DFT results

tetragonal PdCu₂AuSn₂ (space group I4mm) was studied in LAK, where its average volume per atom equals 18.5 Å³/atom.
cubic In (indium metal) (space group Im-3m) was studied in DFT (r2SCAN), where its average volume per atom equals 26.6 Å³/atom. In the lab, In (I4/mmm) shows a volume of 26.14 Å³/atom (diffraction).
Within DFT (PBEsol), monoclinic TiSiO₄ (titanium orthosilicate) (space group P2) (+3% (100) biaxial strain) is found to have an average volume per atom of 16.8 Å³/atom.
Within DFT (PBE), trigonal ordered W₀.₅Mo₀.₅N (space group P-3m1) (uniaxial strain ε = +1.5% along [0001]) is found to have a N(E) within ~0.2 eV of EF of 0.467 states/eV per atom, an average band velocity magnitude at EF of 7.114 10⁵ m/s, a ΔE vs. the undeformed cell of 4.623 meV atom⁻¹ and a uniaxial stress (+ tensile, − compressive) of 9.953 GPa.
TaTi3Si4 (space group Pmmm) was studied in SevenNet-l3i5 (machine-learned potential), where its E_form equals -0.45 eV per atom.
Within RPBE, orthorhombic AuAg₂Bi₂ (space group Cmce) (+1.2% (100) biaxial strain) (remark: doubtful) is found to have a N(E) within ~0.2 eV of EF of 0.427 states/eV per atom.
Within DFT-LDA, GePbCSn (space group P3m1) is found to have an average volume per atom of 22.3 Å³/atom.
Within DFT (PBEsol), trigonal ordered Ga₀.₆₂₅Al₀.₃₇₅N (space group P3m1) is found to have an electron band mass of 0.22 m0.
MnNiAsBr (space group P3m1) (at 16 GPa) was studied in revPBE, where its N(E) within ~0.2 eV of EF equals 0.576 states/eV per atom, its average band velocity magnitude at EF equals 2.513 10⁵ m/s, its spin polarisation of the electronic states near the Fermi level equals -7.97 % and its highest spin magnetic moment among all atomic sites equals 2.672 Bohr magnetons.
Within RPBE, tetragonal Li₂PtZn (space group P4/mmm) (remark: doubtful: it includes the strain energy of another functional's geometry) is found to have an E_form of -0.34 eV per atom.
tetragonal Ge₂SiN₄ (space group I-42d) (uniaxial strain ε = +3% along [100]) was studied in DFT (PBE), where its average volume per atom equals 11.0 Å³/atom.
Within DFT (PBEsol), tetragonal Cd₄TeSe₂S (space group P-42m) is found to have an electron band mass of 0.05 m0.